Computed values

formula  symmetry  theory  remark  volume [Å³/atom]  expt.
Sr$_2$CaMg$_3$  P4/mmm  r²SCAN  -  35  -
SrCa$_3$Ge$_2$S$_8$  C2  PET-OMat-S (machine-learned potential)  -  26  -
Cd$_2$Zn$_2$S$_3$Se  Cm  Stillinger-Weber (force field)  -  23  -
MgPt$_5$Al$_2$  I4/mmm  r²SCAN  -  15  -
LuY$_2$Co$_9$  R$\bar{3}$m  GGA-PBEsol  -  14  -
Mg$_2$Pb$_3$Se$_3$S$_2$  Imm2  GGA-PBEsol  -  24  -
Zr$_4$Zn$_2$ON  Amm2  MACE-MPA-0 (machine-learned potential)  -  16  -
Fe$_3$Sn  Pm$\bar{3}$m  PET-OMat-S (machine-learned potential)  -  14  Fe3Sn (P63/mmc): volume 13.98 Å³/atom (diffraction)
InGa$_2$Y$_2$ScN$_6$  Amm2  GGA-PBEsol  -  14  -
Sr2SnI6  C2/m  r2SCAN+D3(BJ)  -  44  -
Fe$_2$Pd$_8$Pt  C2/m  r²SCAN  -  15  -
CdZn4Se3Te2  C2  SevenNet-0 (machine-learned potential)  -  27  -
MgPtSn  P$\bar{6}$2m  GGA-PBEsol  -  19  -
Ni$_3$PdAl$_4$Pb$_4$  P$\bar{4}$3m  PET-OMat-S (machine-learned potential)  -  20  -
SrZn2Sb2O8  P-3  r²SCAN  -  17  -
SrCaAuO$_2$Cl  P2/m  r²SCAN  -  21  -
HgZn$_2$SSe$_2$  P1  SG4  -  23  -
Fe$_4$Pd$_4$Ni  I4/mmm  PET-OMat-S (machine-learned potential)  -  14  -
ZrTi2V6Mn3  Immm  vdW-DF  -  14  -
CrRu$_5$  P$\bar{6}$2m  r²SCAN  -  13  -
La$_4$H$_{11}$F  Cm  r²SCAN  -  12  -
RuPt$_2$Au  R$\bar{3}$m  PET-OMAD-S (machine-learned potential)  -  15  -
TiTaMoIr  F-43m  r2SCAN+SOC  -  16  -
Ca2RuH6  Fm-3m  SevenNet-0 (machine-learned potential)  -  11  -
CdHgZn$_8$S$_2$Te$_8$  Cm  PET-OMAD-S (machine-learned potential)  -  27  -
ThAsS  P4/nmm  PET-OMat-S (machine-learned potential)  -  23  -
Mg$_2$HfPt$_3$  P$\bar{3}$m1  SevenNet-l3i5 (machine-learned potential)  -  17  -
VNb$_2$TaO$_8$  Imm2  r²SCAN  not the ground state  12  -
Ta2Mo4RuIr  Pmmm  r²SCAN  -  16  -
Nb$_{11}$Mo  Cmmm  GGA-PBEsol  -  17  -
TiPd$_3$  I4/mmm  r²SCAN  -  15  TiPd3 (Pm-3m): volume 13.94 Å³/atom (diffraction)
CaPtGa  P$\bar{6}$m2  GGA-PBEsol  -  21  CaPtGa (Pnma): volume 20.14 Å³/atom (diffraction)